1. ZrTi2NiSi4 (space group Pm): SevenNet-0 (machine-learned potential) volume per atom 15.8 Å^3/atom
2. ZrMnGaC (space group P-6m2): DFT (r2SCAN) (remark: doubtful) volume per atom 14.2 Å^3/atom
3. SrCaCo₄Ga₄ (space group P2/c), superlattice period 2 + 2: DFT (r2SCAN) volume per atom 17.6 Å^3/atom
4. SrNiSn (space group C2/m): DFT (PBEsol) volume per atom 24.1 Å^3/atom
5. HfZrNi₂Au₂Si₄ (space group P-4m2), superlattice period 2 + 2: DFT (r2SCAN) volume per atom 15.2 Å^3/atom
6. CoNi₂InSb (space group P-6m2): PET-OMat-S (machine-learned potential) volume per atom 15.7 Å^3/atom
7. BaSrLa₂N₂O₂ (space group R3m), superlattice period 2 + 2: BEEF-vdW volume per atom 19.4 Å^3/atom
8. Ce₂Co₂SiGeH₂ (space group P4mm), superlattice period 1 + 1: DFT (PBEsol) volume per atom 14.0 Å^3/atom
9. Th₂CuAgAs₂O₂ (space group P-4m2): OFR2 volume per atom 17.1 Å^3/atom
10. Pb₂Hg₂S₃Se (space group R3m): DFT (r2SCAN) volume per atom 24.4 Å^3/atom
11. chalcopyrite CuTlSe₂: PET-OMat-S (machine-learned potential) volume per atom 26.6 Å^3/atom [experimental value: volume = 24.81 Å³/atom (diffraction)]
12. Hg4SrBi2 (space group R-3m): DFT (PBEsol) volume per atom 28.8 Å^3/atom
13. BaAg2ZnSi (space group Imm2): hybrid DFT (HSE06) volume per atom 23.1 Å^3/atom
14. TiGeO₄ (space group I4₁/a): DFT (r2SCAN) volume per atom 9.5 Å^3/atom
15. RuWCo2 (space group P2/m), 4 + 4 superlattice: DFT (PBEsol) volume per atom 12.2 Å^3/atom
16. ordered Nb₃Te₀.₅S₀.₅ (space group Pm-3), superlattice period 1 + 1: DFT (r2SCAN) volume per atom 17.3 Å^3/atom